Computed values

With DFT-HSE06, we obtain for V4AuC2P (P-6m2) a calculated band gap of 0.0 eV.
With optB88-vdW, we obtain for Sc3HfZr2Ni6 (C2/m) (+2% biaxial strain in the (001) plane, other dimensions held) a calculated band gap of 0.0 eV.
Calculations on BeSeO₄ (No. 82) with MACE-MPA-0 (machine-learned potential) (remark: without LO-TO splitting) yield a highest zone-center phonon frequency of 845 cm-1.
Calculations on Rh₃Ga (No. 69) with MACE-MPA-0 (machine-learned potential) yield a highest zone-centre vibration of the computed cell of 230.1 cm⁻¹.
With Hartree-Fock, we obtain for MgZnO2 (Pmc21) a volume of 12 Å³/atom.
With rev-vdW-DF2, we obtain for Sn2SSe2Te (P3m1) a lowest optical phonon at the zone centre (negative if imaginary) of 26.94 cm⁻¹.
With DFT-HSE06, we obtain for Zr4C3P (Pm-3m) a density of states within about 0.4 eV of the Fermi level of 0.179 states/eV per atom.
With DFT-r2SCAN, we obtain for La₂Cu (No. 166) a formation energy of 0.1 eV/atom.
With DFT-r2SCAN, we obtain for VMnIrPt (No. 47) (remark: doubtful) a volume of 14 Å³/atom.
With WC, we obtain for Sr₂AlO₃H (No. 107) (at 12 GPa) a calculated smallest direct gap of 4.495 eV.
Calculations on Ga4BiSb3 (I4mm) with rVV10 yield a density of 6.473 g/cm³, a mean distance to the nearest neighbour of 2.878 Å, a lattice constant a of 6.498 Å, a lattice constant c of 10.37 Å and a mean distance from the Ga site to its 12 nearest neighbours of 3.423 Å.
Calculations on AuSn (No. 225) with HISS yield a calculated band gap of 0.0 eV. In the lab, AuSn (B8_1, P63/mmc) shows a band gap of 0 eV (a metal, no gap).
With MACE-MPA-0 (machine-learned potential), we obtain for Ba2Lu2O5 (P4/mmm) (-3% biaxial strain in the (001) plane) an energy relative to the unstrained cell of 24.53 meV/atom and a mean in-plane stress, positive in tension of -7.642 GPa.
With DFT-PBEsol, we obtain for SrB₂Se₄ (No. 66) a lowest optical phonon at the zone centre (negative if imaginary) of 44.84 cm⁻¹, a mean electronic relative permittivity of 6.092, a mean lattice thermal conductivity at 300 K of 4.138 W/(m K), a mean lattice thermal conductivity at 300 K with a single isotope of each element of 4.364 W/(m K) and a long-wavelength refractive index (mean over directions) of 2.468.
With DFT-r2SCAN, we obtain for In₂Ga₂AlSb₅ (No. 119) (remark: without LO-TO splitting) a highest zone-center phonon frequency of 320 cm-1.
Calculations on Sc₃Al₂N₅ (No. 166) with r2SCAN-L yield a volume of 10 Å³/atom.
With DFT-PBEsol, we obtain for ScPbO₂Cl (No. 107) a lowest optical phonon at the zone centre (negative if imaginary) of -39.11 cm⁻¹, a mean electronic relative permittivity of 5.381 and a long-wavelength refractive index (mean over directions) of 2.320.
With DFT-r2SCAN, we obtain for Al2BiSbTe4 (P2/m) (on the lattice of Al2BiAsTe4) a lowest optical phonon at the zone centre (negative if imaginary) of 23.77 cm⁻¹.
With DFT-PBEsol, we obtain for NbZrMo₄ (No. 216) a density of states within about 0.2 eV of the Fermi level of 0.726 states/eV per atom, a shear modulus (Hill average) of 56.17 GPa, a Young's modulus (Hill average) of 155.3 GPa, an elastic constant C11 of 281.3 GPa, an elastic constant C12 of 189.7 GPa and an elastic constant C44 of 64.38 GPa.
With PET-OMat-S (machine-learned potential), we obtain for CoPtCu (No. 44) (remark: without LO-TO splitting) a highest zone-center phonon frequency of 222 cm-1.
Calculations on CuAl₇ (No. 47) with DFT-HSE06 yield a calculated band gap of 0.0 eV.
With DD-r2SCANH, we obtain for Ga₃AlPAs₃ (No. 25) a calculated band gap of 1.9 eV.
Calculations on Ti₂Pd₂LiAg (No. 38) with DFT (LDA) yield a density of states within about 0.2 eV of the Fermi level of 0.769 states/eV per atom.
Calculations on Mg₂CdZnTe₄ (No. 25) (+3.38% shear strain between [010] and [100]) with GW (G0W0@HSE06) yield a calculated smallest direct gap of 2.836 eV.
With rev-vdW-DF2, we obtain for SnBr₄ (No. 215) (remark: without LO-TO splitting) a highest zone-center phonon frequency of 249 cm-1.
With DFT-r2SCAN, we obtain for Li₃NbS₃Te (No. 160) (-1% biaxial strain in the (0001) plane) a lowest optical phonon at the zone centre (negative if imaginary) of 61.08 cm⁻¹, a mean electronic relative permittivity of 3.389, a long-wavelength refractive index (mean over directions) of 1.841 and a birefringence (extraordinary less ordinary index) of 0.106.
Calculations on MgZnGe₂As₄ (No. 7) with PBEsol+U yield a calculated smallest direct gap of 0.459 eV.
With DFT-PBEsol, we obtain for Ag2ZnSiS4 (I-4) a static dielectric constant of 9.
With DFT-PBEsol, we obtain for Li2Ta2SeS3 (P3m1) (-1.5% uniaxial strain along [1-100]) (remark: without LO-TO splitting) a highest zone-center phonon frequency of 453 cm-1.
With r2SCAN+rVV10, we obtain for Ba₃NiO₄ (No. 139) a calculated band gap of 2.0 eV.
Calculations on TiCu₂Al (No. 225) (-1.6% biaxial strain in the (001) plane) with PET-OMat-S (machine-learned potential) yield a volume of 14 Å³/atom. When unstrained TiCu2Al (Fm-3m) is measured, the volume is 13.66 Å³/atom (diffraction).
Calculations on LaAuMn₂ (No. 160) with AM05 (remark: not the ground state) yield a density of states within about 0.2 eV of the Fermi level of 1.010 states/eV per atom, a mean Fermi velocity of 2.089 10⁵ m/s, a spin polarisation near the Fermi level of -50.83 % and a largest spin moment on one atom of 3.750 μB.